With rVV10, we obtain for AlB2-type VB2 (P6/mmm) a net spin moment of 0.00 μB per atom.
Experiment gives Cr3Ga (Pm-3n) a = 4.645 Å (Cr3Si type). With PBE0, we obtain for A15 Cr$_{3}$Ga (Pm-3n) a unit-cell parameter a of 4.984 Å.
In experiments on RbAuCl4 (C2/c), the optical gap is 2.37 eV (layered ABX4 type, monoclinic, powder absorption spectroscopy). Calculations on RbAuCl$_{4}$ (C2/c) with revPBE yield a theoretical band gap E$_{g}$ of 2.00 eV.
Experimentally, ZrO2 (P21/c) has a bulk modulus of 210 GPa (ZrO2 type, 7-coordinated). Calculations on monoclinic ZrO$_{2}$ with r2SCAN+D3 yield a B$_{0}$ of 175 GPa.
Experimentally, NiTiO3 (R-3) has a volume of 10.08 Å³/atom (diffraction). Calculations on ilmenite NiTiO$_{3}$ (R-3) with r2SCANh yield a cell volume per atom of 10.0 Å³ per atom.
Experiment gives AlVTe2O8 (P21/c) a band gap of 2.9 eV (UV-vis diffuse reflectance). Calculations on AlVTe$_{2}$O$_{8}$ (P2$_{1}$/c) with r2SCAN, corrected for spin-orbit coupling yield a theoretical min. direct gap of 3.06 eV.
In experiments on Na2ZnGe2Se6 (I4/mcm), the volume is 25.62 Å³/atom (293 K, diffraction). With revTPSS, we obtain for Na$_{2}$ZnGe$_{2}$Se$_{6}$ (I4/mcm) a cell volume per atom of 26.1 Å³ per atom.
With r2SCAN+rVV10, we obtain for X2-Y$_{2}$SiO$_{5}$ (C2/c) an energy required to separate the solid into free neutral atoms of 7.17 eV/atom.
Measurements on Na2SiO3 (Cmc21) find a formation enthalpy of -1528 kJ/mol (298.16 K, crystalline). Calculations on Na2SiO3 (Cmc21) with DFT (PBE) yield an E$_{form}$ of -2.34 eV/atom.
When CuSe (P63/mmc) is measured, a = 3.939, c = 17.25 Å (klockmannite (covellite type)). With MS2, we obtain for hexagonal CuSe a unit-cell parameter a of 3.971 Å and a cell length c of 17.227 Å.
Calculations on anosovite-type Ta$_{3}$N$_{5}$ (structure relaxed at the r²SCAN level) with G₀W₀@r2SCAN, plus r2SCAN's shift by spin-orbit coupling yield a theoretical band gap E$_{g}$ of 2.20 eV.
With r2SCAN+rVV10, we obtain for ZrGeO$_{4}$ (I4$_{1}$/a) an E$_{form}$ of -2.88 eV/atom.
In experiments on GdSi (Pnma), a = 7.973, b = 3.858, c = 5.753 Å (diffraction, on the paper's own axes). Calculations on GdSi (Pnma) with DFT (PBEsol) yield a unit-cell parameter a of 7.914 Å, a lattice parameter b of 3.826 Å and a cell length c of 5.695 Å.
Measurements on SrSe (Fm-3m) find a band gap of 3.81 eV (NaCl type, single crystal, 2 K, indirect, X conduction band to Gamma valence band). With r2SCAN0, we obtain for B1 SrSe (cell and ions relaxed in r2SCAN+rVV10) a theoretical band gap E$_{g}$ of 4.02 eV.
In the lab, CaTiO3 (Pnma) shows a band gap of 3.3 eV (powder, diffuse reflectance). Calculations on cubic CaTiO$_{3}$ with HSE06 hybrid DFT yield a theoretical band gap E$_{g}$ of 3.42 eV.
In experiments on Fe2O3 (R-3c), the C33 is 299.2 GPa (single crystal, 298 K, ultrasonic), the C44 is 85.3 GPa (hematite, single crystal, natural crystal, slightly imperfect) and the C66 is 93.5 GPa (hematite, single crystal). With revPBE+D3, we obtain for α-Fe$_{2}$O$_{3}$ a C$_{33}$ of 261 GPa, a C$_{44}$ of 64.9 GPa and a C$_{66}$ of 74.7 GPa.